Simulation summary

AlIr2Mn2 (space group R-3m, No. 166) | r²SCAN | atomic volume: 14 Å3/atom
Pb3SnTe4 (space group P4/mmm, No. 123) | r²SCAN | bulk modulus: 42 GPa
LaMnNi4 (space group P6222) | r²SCAN | enthalpy of formation: -0.2 eV per atom; vs experimental value: LaMnNi4 (P6/mmm): formation enthalpy -133.9 kJ/mol (298 K)
Cu2Na5Ni3O10 (space group C2/m, No. 12) | r2SCAN+U | ρ: 4.63 g cm⁻³
AlNi6Ti (space group P4/mmm, No. 123) | r²SCAN | ρ: 7.94 g cm⁻³ | signed distance to the hull of all other phases (positive above): 9 meV atom⁻¹ | E_coh per atom: 4.97 eV per atom | N(EF): 0.64 per eV per atom
As6Fe3K2Zn3 (space group Imm2, No. 44) | the learned potential PET-OMATPES, at its own relaxed structure and not DFT's | volume after relaxation with a machine-learning potential only: 23.86 Å3/atom | MLIP formation energy of the MLIP-relaxed structure: -0.229 eV per atom | ML-potential energy above competing phases at the potential's own optimised structure: 128 meV atom⁻¹
Gd4LiN3O2 (space group C2/m, No. 12) | r²SCAN | atomic volume: 15 Å3/atom
chalcopyrite AgAlSe2 | HSEsol | atomic volume: 24 Å3/atom; vs experimental value: volume 23.83 Å³/atom (diffraction)
Li5O5Ta (space group I-4, No. 82) | PBEsol, quasi-harmonic to first order | PBEsol coefficient of linear thermal expansion (CLTE) at 300 K, averaged over the three axes: 21.3 ppm/°C | average Grüneisen parameter at 300 K (PBEsol): 1.60 | isochoric thermal pressure coefficient at 300 K calculated with the PBEsol functional: 5.52 MPa/K
CaCoO6Tc2 (space group R3, No. 146) | r2SCAN+U | ρ: 5.77 g cm⁻³ | signed distance to the hull of all other phases (positive above): 55 meV atom⁻¹
CoSiW (space group P4122, No. 91) | r²SCAN | atomic volume: 12 Å3/atom
PPtS (space group P21/c, No. 14) | HSEsol | atomic volume: 17 Å3/atom
Sr2CdBr6 (space group R-3m) | HSE | theoretical smallest direct gap: 3.81 eV
Br3CsRh (space group Pm-3m, No. 221), no spin | r²SCAN | enthalpy of formation: -1.0 eV per atom
Mn2RbS4Sc (space group Cmme, No. 67) | r2SCAN+rVV10 | ρ: 2.76 g cm⁻³ | signed distance to the hull of all other phases (positive above): 267 meV atom⁻¹ | E_coh per atom: 4.35 eV per atom
FOTi (space group P4/mmm, No. 123), element: Li | r²SCAN | average binding energy of interstitial Li: 0.73 eV per atom | average open-circuit voltage (OCV) for Li insertion: 0.73 V | volumetric strain ΔV/V0 due to filling with Li: 38.0 % | ΔE vs. competing phases (Li-filled host): 270 meV atom⁻¹